First-principles data

Task: estimate the PBEsol result for Pd2GeSi (space group P21/m).
Answer: volume 15.2 Å³/atom

Task: estimate the PBE result for IrNi2CuPtAl5 (space group Cm).
Answer: volume 14.5 Å³/atom

Task: estimate the PBEsol result for D023 ZrAl3 (space group I4/mmm).
Answer: volume 17.1 Å³/atom
As measured, it has a volume of 17.28 Å³/atom (diffraction).

Task: estimate the r2SCAN result for Pd.
Answer: volume 14.9 Å³/atom
In the lab, it shows a volume of 14.75 Å³/atom (diffraction).

Q: What does PBE give for HfTi2Ni3Sn3 (space group Imm2)?
A: The volume is 18.1 Å³/atom.

Task: estimate the GFN1-xTB (tight binding) result for ordered AlAs0.75Sb0.25 (space group Pmm2).
Answer: volume 22.5 Å³/atom

Q: What does PBEsol give for GeSnSi2O8 (space group P2/m)?
A: The volume is 9.3 Å³/atom.

Task: estimate the PBE result for SbAsO5 (space group C2/c).
Answer: volume 14.0 Å³/atom
Experiment gives SbAsO5 (P212121) a volume of 14.04 Å³/atom (diffraction).

Task: estimate the PBE+D3(BJ) result for TaSnSe4 (space group P2/m).
Answer: volume 24.1 Å³/atom

Q: What does PBE give for Li4Hf2MoWO12 (space group C2)?
A: The volume is 12.6 Å³/atom.

Task: estimate the SevenNet-l3i5 (machine-learned potential) result for ordered In0.25Ga0.75Sb (space group P-43m).
Answer: volume 31.3 Å³/atom

Q: What does PBE+D3(BJ) give for Bi2Sb2Se3TeS2 (space group Cm)?
A: The volume is 27.3 Å³/atom.